Computed values

CuIn2Cl4 in C2/m, #12 by r2SCAN+rVV10 → volume per atom 23.9 A^3/atom
Ba2HgSOBr2 in Cm by SevenNet-0 (machine-learned potential) → volume per atom 32.6 A^3/atom
C2H6Zn in P2_1/c, #14, at 1 GPa by HSE06+D3 → volume per atom 9.0 A^3/atom
PtNiSi in P3m1, #156 by HSE06 → volume per atom 13.3 A^3/atom
In2Al2N3As in C2, #5 by WC → volume per atom 15.4 A^3/atom
RbGeSbBr6 in P312, #149 by MS-B86bl → volume per atom 42.1 A^3/atom
InAl3P3As in Amm2, #38 by GFN1-xTB (tight binding) → volume per atom 22.6 A^3/atom
YTiNi4Ga2 in P-6m2, #187 by PBEsol → volume per atom 14.3 A^3/atom
Ge2Sn4Se5Te in P3m1, #156 by PBEsol → volume per atom 25.5 A^3/atom
chalcopyrite CuTlTe2 by PBEsol → volume per atom 30.6 A^3/atom
VTaO4 in I41md by HSE06 → volume per atom 11.0 A^3/atom
stannite-type Cu2CdSnSe4, +1.5% uniaxial strain along [001] by PET-MAD-S 1.6 (machine-learned potential) → volume per atom 24.7 A^3/atom; vs experiment: unstrained Cu2CdSnSe4 (I-42m): volume 24.26 Å³/atom (diffraction)
LaPtSn in P-6m2 by PBEsol → volume per atom 24.0 A^3/atom; vs experiment: LaPtSn (Pnma): volume 23.63 Å³/atom (diffraction)
InGa3P2As2 in P3m1, #156, at 4 GPa by PBEsol → volume per atom 21.6 A^3/atom
TaZrN in P4/nmm, #129 by optPBE-vdW → volume per atom 15.0 A^3/atom
Cs3SO4Br in P-43m, #215 by PBEsol → volume per atom 29.9 A^3/atom